Computed values

compound, symmetry, system, theory, remark, result, observed
Al3 In2 N5, R-3m, -, SCAN+rVV10, -, calculated lowest direct bandgap 2.807 eV, -
Ag3 Eu1 Ga1, I4mm, -, r2SCAN meta-GGA, without LO-TO splitting, maximum zone-center phonon frequency (no LO-TO splitting) 191 1/cm, -
MoSi2-type Ti2Pd, I4/mmm, -, DFT (PBEsol), -, compression modulus 156 GPa, -
KCa2Cd2As3, R-3m, -, HSE06 hybrid DFT, doubtful: it includes the strain energy of another functional's geometry, E_form -0.8 eV per atom, -
O2 S1, Aea2, -, GW (G0W0@HSE06), -, calculated band gap 6.9 eV, -
Te1 Zn1, P6_422, -2.4% [1-100] uniaxial strain, DFT (PBEsol), -, calculated band gap 0.6 eV, unstrained Te1 Zn1 (F-43m): band gap = 2.26 eV (298 K)
Ga1 S1, Pnnm, -, GLLB-SC, -, calculated band gap 2.9 eV, "Ga1 S1 (hexagonal, P63/mmc): band gap = 2.59 eV (indirect)"
In2 Ni1 Zr6, P-62m, -, HSE06 hybrid DFT, -, density of states within about 0.4 eV of the Fermi energy 0.863 states/eV per atom, -
Hg1 Mg3 S2 Te2, Cm, -, PET-OMat-S (machine-learned potential), -, average volume per atom 29 Å^3/atom, -
Ag1 Pt5, Cmmm, -, MACE-MPA-0 (machine-learned potential), -, average volume per atom 16 Å^3/atom, -
MgYIr2Ge2, P-3m1, -, HSE06 hybrid DFT, -, calculated band gap 0.0 eV, -
B1 Rh1, P-6m2, -, r2SCAN meta-GGA, -, "density of states within about 0.2 eV of the Fermi energy 0.301 states/eV per atom; mean Fermi speed 3.219 10⁵ m/s; ħω_p (directional average) 3.169 eV; ħω_p,ab 3.401 eV; direction-averaged resistivity scaling figure of merit (ρ_0λ) 18.18 10⁻¹⁶ Ω m²; ρλ figure of merit for basal-plane transport 15.97 10⁻¹⁶ Ω m²", -
B1 Te1, P-3m1, -, HSE06+BSE, -, binding energy E_b of the lowest-energy direct exciton 0.171 eV; n_BSE(589 nm) 3.313, -
Na2TeO4, I-42m, -, r2SCAN meta-GGA, -, calculated band gap 3.5 eV, -
Ba1 O6 S2, R3, -, HSE06+D3(BJ), -, frequency of the lowest Γ-point optical mode (negative values denote imaginary frequencies) 65.58 1/cm, -
1T-PdSe2, P-3m1, -, BEEF-vdW, -, average volume per atom 21 Å^3/atom, PdSe2 (Pbca): volume = 21.20 Å³/atom (diffraction)